First-principles data

Compound & Space group & System & Theory & Result & lab value \\
\hline
Sr2AuAg3Al4 & P-4m2 & neutral interstitial He atom (He_i), 30-atom cell & r²SCAN & largest displacement magnitude among host-lattice atoms 0.171 Å & - \\
SnO2 & C2/m & - & MACE-MPA-0 (machine-learned potential) & isotropic shear modulus μ (Hill approximation) 54.69 GPa; E_Hill 143.5 GPa; ν_H 0.312; polycrystalline P-wave velocity 5.641 km/s; transverse sound velocity v_t of the polycrystalline aggregate 2.949 km/s; Debye characteristic temperature from elastic data 414.9 K & SnO2 (P42/mnm): Young's modulus = 230 GPa (typical, dense ceramic), Poisson's ratio = 0.29 (298 K), longitudinal speed of sound = 7.046 km/s (single crystal, Voigt-Reuss-Hill average of ultrasonic elastic constants), transverse speed of sound = 3.81 km/s, Debye temperature = 555 K (single crystal, from elastic constants, from ultrasonic elastic constants); SnO2 (rutile, P42/mnm): shear modulus = 101.8 GPa \\
TaFe2Pt & I-4m2 & - & HSE & theoretical energy gap 0.00 eV & - \\
Sr2ZnPBi & P21/m & (010)-oriented surface, 4.5 Å film & r²SCAN & CBM depth below vacuum 2.67 eV & - \\
Nb5Si3 & P63/mcm & Co substitutional on Si (CoSi), 1 in 12 & HSE & substitution energy E_sub 2.45 eV & - \\
Ir3PtGe4 & Pm & - & GAM & density of electronic states g(E) within roughly 0.4 eV on either side of the Fermi level 0.311 states/eV per atom & - \\
Nd2Sn2O7 & Fd-3m & - & r²SCAN & largest on-site spin moment 2.891 μ_B & ordered moment = 1.71 μB (for Nd, on a powder) \\
Ca2PbBr6 & P-31m & (10-11)-oriented surface, 9.0 Å film & MVS & CBM depth below vacuum 2.94 eV & - \\